Calculations on IrRhPt10 (I4/mmm) (at 4.5 GPa) with SevenNet-0 (machine-learned potential) (remark: without LO-TO splitting) yield a highest zone-center phonon of 174 cm⁻¹.
Calculations on Ru2CuAl3 (Cmmm, no. 65) (under 2.5 GPa) with HSE06 (remark: without LO-TO splitting) yield a highest zone-center phonon of 401 cm⁻¹.
Calculations on TiTe2 (Fd-3m, no. 227) with LDA (remark: without LO-TO splitting) yield a highest zone-center phonon of 259 cm⁻¹.
With HSE06, we obtain for TaRuNiCu (Pmmm) (remark: without LO-TO splitting) a highest zone-center phonon of 262 cm⁻¹.
Calculations on PtO2F2 (P-1) with rVV10 (remark: without LO-TO splitting) yield a highest zone-center phonon of 982 cm⁻¹.
With PET-OMat-S (machine-learned potential), we obtain for LaRhNi (Imma, no. 74) (remark: without LO-TO splitting) a highest zone-center phonon of 229 cm⁻¹.
Calculations on HfZr3F8 (R3m) with SevenNet-0+D3(BJ) (machine-learned potential) (remark: without LO-TO splitting) yield a highest zone-center phonon of 506 cm⁻¹.
With SevenNet-0 (machine-learned potential), we obtain for TiNbO4 (I-4m2) (+1% uniaxial strain along [001]) (remark: without LO-TO splitting) a highest zone-center phonon of 469 cm⁻¹.
With r2SCAN, we obtain for Ba4SeS2Te (Pmmm) (+1.5% uniaxial strain along [001]) (remark: without LO-TO splitting) a highest zone-center phonon of 194 cm⁻¹.
With PBEsol, we obtain for NaIn2I3 (Immm, no. 71) ((010) plane strained biaxially by -1.5%) (remark: without LO-TO splitting) a highest zone-center phonon of 142 cm⁻¹.
Calculations on CuO (P42/mmc) (+4.5% biaxial strain in the (100) plane, other dimensions held) with vdW-DF-cx (remark: without LO-TO splitting) yield a highest zone-center phonon of 443 cm⁻¹. Measurements on unstrained CuO (monoclinic (tenorite), C2/c) find a highest zone-centre phonon of 625 cm⁻¹ (powder, 300 K, Raman spectroscopy).
Calculations on CaTeO4 (P2/c) (on the lattice of CaWO4) with r2SCAN (remark: without LO-TO splitting) yield a highest zone-center phonon of 826 cm⁻¹.
Calculations on scheelite-type CaMoO4 (I4_1/a, no. 88) with PET-MAD-S 1.6 (machine-learned potential) (remark: without LO-TO splitting) yield a highest zone-center phonon of 863 cm⁻¹. As measured, CaMoO4 (I41/a) has a highest zone-centre phonon of 879 cm⁻¹ (spontaneous Raman).
Calculations on CuC2N3 (Cmcm, no. 63) ((010) plane strained biaxially by +2%) with HSE06+D3 (remark: without LO-TO splitting) yield a highest zone-center phonon of 2496 cm⁻¹. When unstrained CuC2N3 (Cmcm) is measured, the highest zone-centre phonon is 2294 cm⁻¹ (powder, Raman and infrared spectroscopy).
Calculations on La3As2Sb (P-3m1, no. 164) with optB88-vdW (remark: without LO-TO splitting) yield a highest zone-center phonon of 176 cm⁻¹.
With r2SCAN, we obtain for ordered Mg0.4Cd0.2Zn0.4Se (R3m, no. 160) ((0001)-plane biaxial strain: +1.5%, cell clamped out of plane) (remark: without LO-TO splitting) a highest zone-center phonon of 312 cm⁻¹.
Calculations on chalcopyrite ZnSiN2 with SevenNet-0 (machine-learned potential) (remark: without LO-TO splitting) yield a highest zone-center phonon of 838 cm⁻¹.
Calculations on ordered Al0.5Ga0.5Sb0.25As0.75 (Pmm2, no. 25) ((001)-plane biaxial strain: +1.5%, cell clamped out of plane) with GFN1-xTB (tight binding) (remark: without LO-TO splitting) yield a highest zone-center phonon of 340 cm⁻¹.
With HSE06, we obtain for Ge5Si2C (Cmm2) (remark: without LO-TO splitting) a highest zone-center phonon of 604 cm⁻¹.
Calculations on Ba3SiSe5 (I4/mcm, no. 140) with MACE-MPA-0+D3(BJ) (machine-learned potential) (remark: without LO-TO splitting) yield a highest zone-center phonon of 438 cm⁻¹.
With r2SCAN, we obtain for KGeSb (P6_3mc, no. 186) (remark: without LO-TO splitting) a highest zone-center phonon of 222 cm⁻¹.
Calculations on BaHOBr (P6_3mc, no. 186) (at the lattice parameters of SrHOBr) with SevenNet-l3i5 (machine-learned potential) (remark: without LO-TO splitting) yield a highest zone-center phonon of 3691 cm⁻¹.
Calculations on KSrP (F-43m, no. 216) with vdW-DF2 (remark: without LO-TO splitting) yield a highest zone-center phonon of 184 cm⁻¹.
With r2SCAN, we obtain for A15 V3Ga (Pm-3n) (remark: without LO-TO splitting) a highest zone-center phonon of 265 cm⁻¹.